Computed values

We ran PBEsol on erbium oxyfluoride (ErOF) [P4/nmm, no. 129] and found that its atomic volume is 11.2 Å3/atom.
When Al$_2$NP [Pmm2, no. 25] is calculated with MACE-MPA-0 (machine-learned potential), the Voigt–Reuss–Hill shear modulus is 54.85 GPa, the E$_{Hill}$ is 142.1 GPa, the Poisson's ratio (Voigt–Reuss–Hill average) is 0.296, the estimated Vickers hardness (empirical correlation) is 8.282 GPa, the longitudinal wave speed c$_L$ in a polycrystal is 8.255 km s⁻¹ and the S-wave velocity of the polycrystalline material is 4.446 km s⁻¹.
We ran r²SCAN+D3(BJ)-ATM on Na$_6$OTe$_2$ [P$\bar{3}$m1, no. 164] and found that its formation energy per atom is -1.21 eV atom⁻¹.
We ran r2SCAN on MgSc$_2$In [P4/mmm, no. 123] and found that its N(E) within ~0.2 eV of E$_F$ is 0.795 states/eV per atom, its mean Fermi speed is 2.828 10⁵ m/s, its direction-averaged ω$_p$ is 3.425 eV, its ħω_p,ab is 3.678 eV, its Drude plasma energy ħω_p along the c axis is 2.852 eV and its direction-averaged ρλ is 17.39 10⁻¹⁶ Ω m².
We ran PBEsol on Li$_4$CaAs$_2$ [R$\bar{3}$m, no. 166] and found that its lowest optical phonon frequency at Γ (imaginary shown as negative) is 93.47 cm-1, its average electronic part of the relative permittivity is 8.713, its mean phonon thermal conductivity κ$_{ph}$ at a temperature of 300 K is 2.700 W/(m·K), its κ$_L$ perpendicular to c at 300 K is 2.993 W/(m·K), its c-axis phonon thermal conductivity κ$_{ph}$ at T = 300 K is 2.115 W/(m·K) and its average lattice thermal conductivity of the isotopically pure crystal at 300 K is 2.716 W/(m·K).
We ran r2SCAN on Nb$_3$V$_2$Zn [Cmmm, no. 65] and found that its mean bond length at the Nb site for 8-fold coordination is 2.738 Å.
We ran r2SCAN on CoNiAs [P4/nmm, no. 129] and found that its atomic volume is 12.2 Å3/atom.
We ran PBEsol on CdNbIr$_2$ [P4/mmm, no. 123] and found that its B$_0$ is 202 GPa.
We ran rVV10 on ZrVS3Se [P3m1] and found that its N(E) within ~0.2 eV of E$_F$ is 0.341 states/eV per atom, its DOS spin polarization near E$_F$ is 84.29 %, its Voigt–Reuss–Hill shear modulus is 22.99 GPa, its E$_{Hill}$ is 57.73 GPa, its stiffness matrix element C11 is 115.5 GPa and its stiffness matrix element C12 is 35.48 GPa.
We ran r²SCAN+D3(BJ) on MgCu$_2$HfTe$_4$ [I$\bar{4}$2m, no. 121] (-3% (001) biaxial strain) and found that its computed bandgap is 0.87 eV.
When BaCa$_3$Se$_4$ [P4/mmm, no. 123] (under 4 GPa) is calculated with PBEsol, the computed bandgap is 1.56 eV.
When MgY2Se4 [R-3m] is calculated with M06-SX, the computed min. direct gap is 2.951 eV.
We ran r2SCAN on KCoTe$_2$ [R3m, no. 160] and found that its formation energy per atom is -0.48 eV atom⁻¹.
When ZrTi$_2$Ni$_3$Si$_3$ [P3m1, no. 156] (+3% (0001) biaxial strain, out-of-plane dimension fixed) is calculated with PBEsol, the strain-induced change in total energy is 30.36 meV/atom and the average in-plane normal stress (+ tensile, − compressive) is 10.34 GPa.
When SrRhO$_3$ [Imma, no. 74] is calculated with LDA, the N(E) within ~0.2 eV of E$_F$ is 0.877 states/eV per atom, the DOS spin polarization near E$_F$ is -12.90 % and the largest local spin magnetic moment μ$_{spin}$ is 0.295 μ_B.
When Au2TeS [Cmc21] is calculated with LDA, the formation energy per atom is 0.05 eV atom⁻¹.
We ran SevenNet-l3i5 (machine-learned potential) on Mg3ZnSi2O8 [R-3m] and found that its formation energy per atom is -2.54 eV atom⁻¹.
We ran r²SCAN+D3(BJ) on monoclinic arsenic triselenide [P2$_1$/c, no. 14] (+0.75% (010) biaxial strain) and found that its atomic volume is 26.5 Å3/atom. Experimentally, unstrained As2Se3 (P21/c) has a volume of 25.93 Å³/atom (diffraction).
When Pb2H2O2ClBr [P3m1] is calculated with SevenNet-0 (machine-learned potential), the atomic volume is 20.3 Å3/atom.
When LuScCS [R3m, no. 160] is calculated with optB88-vdW, the N(E) within ~0.2 eV of E$_F$ is 0.056 states/eV per atom.
When CoRh2Ir [I-4m2] is calculated with LDA, the N(E) within ~0.2 eV of E$_F$ is 1.408 states/eV per atom, the mean Fermi speed is 3.513 10⁵ m/s, the DOS spin polarization near E$_F$ is -5.62 % and the largest local spin magnetic moment μ$_{spin}$ is 1.374 μ_B.
We ran HSE06 on AgCu$_7$ [P4/mmm, no. 123] and found that its atomic volume is 12.7 Å3/atom.
We ran MACE-MPA-0 (machine-learned potential) on Na$_2$YAgI$_5$Br [P1, no. 1] (remark: doubtful: the cell and its end members may not have kept one structure) and found that its formation energy referenced to the R3 phases of Na$_2$YAgI$_6$ and Na$_2$YAgBr$_6$ is -8.203 meV/atom.
We ran r²SCAN+D3(BJ) on Hf$_3$Te$_2$ [I4/mmm, no. 139] and found that its atomic volume is 24.6 Å3/atom.
When PdNi$_2$Al [P4/mmm, no. 123] (under uniaxial strain of -1.5% in the [001] direction) is calculated with r2SCAN, the unit-cell edge length a is 3.642 Å, the lattice constant c is 3.667 Å, the mass density is 8.562 g/cm³, the average distance from each atom to its closest neighbor is 2.575 Å, the shortest Al–neighbor distance in the first coordination shell is 2.575 Å and the longest Al bond length in the first coordination shell is 2.584 Å.
When Ti$_2$RhPtAl$_2$ [P$\bar{6}$m2, no. 187] is calculated with MS-PBEl, the formation energy per atom is -0.91 eV atom⁻¹.
When ZrTaC [C2/m, no. 12] is calculated with HSE06, the N(E) within ~0.2 eV of E$_F$ is 0.393 states/eV per atom.
When CsRbHOBr [Cm, no. 8] is calculated with r2SCAN (remark: doubtful: the cells may differ in a second way, such as a distortion that only some of them made, so their differences needn't come from the stated change), the low-frequency dielectric constant is 8.0.
We ran PBEsol on Rb2AuBr [R3m] and found that its harmonic mean of the directional hole effective masses is 3.182 m₀, its Voigt–Reuss–Hill shear modulus is 5.24 GPa, its E$_{Hill}$ is 13.78 GPa, its stiffness matrix element C11 is 16.45 GPa and its stiffness matrix element C12 is 9.39 GPa.
When IrAgCuAl [F-43m] is calculated with r2SCAN, the N(E) within ~0.2 eV of E$_F$ is 0.337 states/eV per atom and the mean Fermi speed is 7.840 10⁵ m/s.
When AgAuAl$_2$O$_4$ [P$\bar{3}$m1, no. 164] ((2,2) superlattice) is calculated with PBEsol, the average electronic part of the relative permittivity is 7.343, the mean phonon thermal conductivity κ$_{ph}$ at a temperature of 300 K is 36.09 W/(m·K), the κ$_L$ perpendicular to c at 300 K is 42.33 W/(m·K), the c-axis phonon thermal conductivity κ$_{ph}$ at T = 300 K is 23.59 W/(m·K), the average lattice thermal conductivity of the isotopically pure crystal at 300 K is 36.29 W/(m·K) and the n$_{avg}$ (long-wavelength limit, mean over directions) is 2.710.
When phi-AgIn2 [I4/mcm] (-1.5% biaxial strain in the (110) plane) is calculated with r2SCAN, the out-of-plane strain normal to (110) is 2.292 %.